We ran r2SCAN+U on B-V2O5 in C2/c and found that its calculated E_g^dir is 1.84 eV. When V2O5 (Pmmn) is measured, the smallest direct gap is 2.3 eV (powder, diffuse reflectance).

When DyGaO3 in R3m is calculated with HSE (remark: 4f levels left out), the calculated E_g^dir is 4.67 eV and the bandgap calculated with spin–orbit coupling (SOC) is 4.53 eV.

We ran HSE on MoO3 in P-1 and found that its calculated E_g^dir is 2.91 eV and its bandgap calculated with spin–orbit coupling (SOC) is 2.91 eV. In the lab, MoO3 (orthorhombic alpha-MoO3, Pnma) shows a smallest direct gap of 3.2 eV (nanostructure, diffuse reflectance spectroscopy) and a band gap of 3.2 eV.

When SrLaGa3O7 in Cmm2 is calculated with HSE, the calculated E_g^dir is 5.04 eV.